DFT results

| crystal | space group | case | experiment | functional | remark | volume [Å³/atom] |
|---|---|---|---|---|---|---|
| GaAl₄N₂As₃ | R3m, no. 160 | - | - | PET-OMat-S (machine-learned potential) | - | 18.1 |
| TaMoPt₈ | Cmmm, no. 65 | - | - | HSE06 | - | 15.3 |
| LiRuSe₃ | R3̄, no. 148 | - | - | PBEsol | - | 19.1 |
| K₃BiAs₆Se₁₂ | P3̄, no. 147 | - | - | r2SCAN | - | 30.1 |
| HfPt2 | I4/mmm | - | - | PBEsol | - | 16.9 |
| KMnVF₆ | P312, no. 149 | ε_biax = -1% in the (0001) plane | - | PBEsol | - | 15.8 |
| CuAu-ordered Ga₂PAs | - | ε_biax = +2% in the (001) plane | - | WC | - | 22.2 |
| Cr₅B₃ | I4/mcm, no. 140 | at 12 gigapascals | Cr5B3 (I4/mcm) at ambient pressure: volume 9.18 Å³/atom (diffraction) | PBEsol | - | 8.6 |
| C₁₃H₁₁Br₂N₂Sb | Cm, no. 8 | at 2 gigapascals | C13H11Br2N2Sb (Cm) at ambient pressure: volume 12.23 Å³/atom (120 K, diffraction) | r2SCAN | doubtful: two programs disagree under PBEsol | 11.1 |
| MgCdGe₂As₄ | C2, no. 5 | I4̄-type ordering | - | HSE06 | - | 25.0 |
| ZnCdMnNbO6 | P1 | spins alternating (100) planes | - | r2SCAN | - | 11.3 |
| AlB2-type niobium diboride | P6/mmm, no. 191 | - | - | LDA | - | 8.9 |
| Hf₃SSe₃Te₂ | Cm, no. 8 | -0.75% strain applied along the [010] axis | - | rev-vdW-DF2 | - | 26.2 |
| NaAs₃O₄Br₂ | Amm2, no. 38 | - | - | LDA | - | 15.1 |
| PbHgZn2Se4 | P3m1 | - | - | MACE-MPA-0 (machine-learned potential) | - | 29.0 |
| InGa7Te3Se5 | P3m1 | +3% biaxial strain in the (0001) plane | - | PET-OMat-S+D3(BJ) (machine-learned potential) | - | 28.1 |